Simulation summary

- PbHfO3 (space group #161): HSE06 computed E_gap 4.1 eV [measured: PbHfO3 (perovskite, Pbam): band gap 3.4 eV (optical measurement)]
- Mn2NiAuSb2 (space group P3m1): r2SCAN computed E_gap 0.0 eV
- Li2ZnO2 (space group #137): r2SCANh computed E_gap 4.0 eV
- BaPb2F6 (space group #190): HSEsol computed E_gap 5.5 eV
- Hg4OF6 (space group #186): r2SCAN computed E_gap 0.7 eV
- chalcopyrite CuAlSe2 (space group I-42d): an optimally tuned hybrid with spin-orbit coupling computed E_gap 2.6 eV [measured: band gap 2.67 eV (chalcopyrite)]
- AgGaP2Se6 (space group #163): HSE06 computed E_gap 1.4 eV [measured: AgGaP2Se6 (α, orthorhombic, Pbca): band gap 2.6 eV]
- ScBe3As3 (space group #194): HSE06 computed E_gap 0.0 eV